Calculated properties

[r2SCAN] B20 MnSi in P2₁3, #198: bulk modulus = 189 GPa [measured: bulk modulus = 167 GPa (X-ray diffraction in a diamond anvil cell)]
[r2SCAN] Co3Pt in Amm2: bulk modulus = 229 GPa
[r2SCAN] K₄CaF₆ in R3̄c, #167: bulk modulus = 32 GPa
[r2SCAN+rVV10] Tm₇P₃S₆ in P3̄1m, #162: bulk modulus = 69 GPa